According to PBEsol, GaBNP in No. 156 has a volumetric mass density of 4.452 g/cm3, a mean NN distance of 1.774 Å, a length of lattice vector a of 3.179 Å, a lattice parameter c of 5.350 Å and a mean bond length between the Ga site and its 3 nearest neighbours of 1.963 Å.
According to AM05, fluorite-type LuH₂ (remark: without LO-TO splitting) has an ω_max(Γ) of 1201 1/cm. In experiments on LuH2 (Fm-3m), the highest zone-centre phonon is 1200 cm⁻¹ (powder, Raman spectroscopy).
According to SevenNet-0 (machine-learned potential), ZrAgCuAl in P4mm (remark: without LO-TO splitting) has an ω_max(Γ) of 301 1/cm.
At the PBEsol level, rock-salt ZrC in Fm-3m (at 3 GPa) shows a DOS near EF (about ±0.2 eV) of 0.152 states/eV per atom, a ⟨vF⟩ of 5.642 10⁵ m/s, a Voigt–Reuss–Hill shear modulus of 176.4 GPa, a Hill-averaged Young's modulus of 428.1 GPa, a C11 of 525.9 GPa and a C12 of 110.1 GPa. Measurements on ZrC (Fm-3m) at ambient pressure find a shear modulus of 164.5 GPa and a C11 of 472 GPa (single crystal, 298 K, carbon-deficient, ZrC0.89 to ZrC0.94). Measurements on ZrC (cubic, Fm-3m) at ambient pressure find a Young's modulus of 407 GPa (polycrystal, 293 K). Measurements on ZrC (rock salt, Fm-3m) at ambient pressure find a C12 of 98.7 GPa (single crystal).